We ran BLYP on the (110) surface of zinc-blende SiGe (F-43m) (4.0 Å film, hydrogen-capped) and found that its computed lowest direct bandgap is 2.213 eV.
We ran HSE06 on ordered PbSe0.8Te0.2 (C2/m, monoclinic) and found that its computed lowest direct bandgap is 0.786 eV.
When Sc2BiO4Br (P4/mmm) is calculated with PBEsol, the computed lowest direct bandgap is 2.386 eV.
We ran PBE on the (001) surface plane of BaAgO2 (Cmcm, orthorhombic) (t_film = 4.4 Å) and found that its computed lowest direct bandgap is 0.339 eV.
When a two-dimensional crystal of 1T-tin(IV) sulfide (1-layer slab) is calculated with r2SCAN+D3(BJ)-ATM, the computed lowest direct bandgap is 2.224 eV. In the lab, bulk SnS2 (P-3m1) shows a smallest direct gap of 2.88 eV (optical measurement).
When BiNbC2 (R3m) is calculated with PBE, the computed lowest direct bandgap is 0.949 eV.
We ran HSE06 on a sheet of MgSbSe3 (R-3) (2 layers) and found that its computed lowest direct bandgap is 1.882 eV.
We ran HSE06@PBE on the (10-10) surface plane of zinc(II) oxide (ZnO) (t_film = 11.2 Å) and found that its computed lowest direct bandgap is 2.555 eV. Experiment gives bulk ZnO (P63mc) a band gap of 3.2 eV (300 K).
When the (10-10) surface of MgTe (P6422) (14.2 Å film) is calculated with HSE06@PBE, the computed lowest direct bandgap is 2.505 eV. Experimentally, bulk MgTe (F-43m) has a band gap of 3.6 eV.
We ran r2SCAN+rVV10 on ordered Sc0.8In0.2N (I4/m, tetragonal) and found that its computed lowest direct bandgap is 1.851 eV.
When cubic cadmium(II) sulfide (F-43m, cubic) is calculated with GLLB-SC, the computed lowest direct bandgap is 2.357 eV. Experimentally, CdS (F-43m) has a band gap of 2.42 eV (sphalerite, 298 K).
We ran r²SCAN on the (110) surface plane of cubic aluminium phosphide (t_film = 9.7 Å) and found that its computed lowest direct bandgap is 1.603 eV. In the lab, bulk AlP (F-43m) shows a smallest direct gap of 3.62 eV.